The (111) surface of Hf2Ge3 (space group Pmmn) was studied in r²SCAN+rVV10, where its work function equals 4.42 eV.
GeS (germanium monosulfide) (space group P63mc, no. 186) was studied in HSE06+D3, where its volume equals 26.2 Å³ per atom. In the lab, GeS (Pnma) shows a volume of 20.48 Å³/atom (diffraction).
K2Hf3O8 (space group C2/m, no. 12) was studied in HSE06, where its computed band gap equals 3.60 eV.
MgSiN2 (magnesium silicon nitride) (space group Pmc21, no. 26) was studied in r2SCAN, where its density equals 3.16 g/cm³, its energy above competing phases equals 73 meV/atom and its cohesive energy equals 5.29 eV/atom. Experimentally, MgSiN2 (Pna21) has a density of 3.12 g/cm³ (X-ray density, X-ray powder diffraction).
Within r2SCAN, the Al3Ca(10-11) surface (space group R-3m, no. 166) is found to have a surface energy of 0.89 J/m².
Within HSE06 with spin-orbit coupling where it matters, averaged at 300 K, SnMg2As2 (space group P-3m1, no. 164) (carriers: holes) is found to have a mean hole mass in HSE06 of 0.19 mₑ.
Within r2SCAN, the Pt3Rb4S5(11-20) surface (space group R3c, no. 161) is found to have a surface energy of 0.69 J/m².
Within r2SCAN, ZnCdTeSe (space group R3m, no. 160) (temperature: 300, grain: 50) is found to have a lattice thermal conductivity along c at 300 K by the Boltzmann equation in r2SCAN of 6.37 W/(m K) and a share of the lattice thermal conductivity in r2SCAN at 300 K that is left in grains of 50 nm of 39 %.
TiAlScMgO6 (space group R3, no. 146) was studied in r2SCAN, where its density equals 3.95 g/cm³, its energy above competing phases equals 39 meV/atom and its cohesive energy equals 6.48 eV/atom.
Cd2Ge2AsP3 (space group P2221, no. 17) was studied in G₀W₀@r²SCAN, with spin-orbit coupling where it matters, averaged at 300 K, over all directions, where its mean hole mass by G0W0 equals 0.30 mₑ.
Within r2SCAN, SnCd3Cu9As3S13 (space group R3, no. 146) is found to have a volume of 19.8 Å³ per atom.
Within r2SCAN, Ga2V5C3 (space group R-3m, no. 166) is found to have a bulk modulus of 204 GPa.
CdMg2Cu2Te4 (space group P-3m1, no. 164) was studied in r²SCAN+rVV10, where its volume equals 23.9 Å³ per atom.
Within r²SCAN, harmonic, 3R-copper aluminum oxide (element: Cu) is found to have a root-mean-square displacement of Cu along one axis at 298 K by r2SCAN of 0.086 Å.
Ta6O (space group Fddd, no. 70) was studied in r2SCAN, where its net magnetic moment equals 0.00 μB per atom.
Within r2SCAN, alpha-triphosphorus pentanitride (space group C2/c, no. 15) is found to have a bulk modulus of 153 GPa. Experiment gives P3N5 (Imm2) a bulk modulus of 130.3 GPa (powder, high-pressure XRD).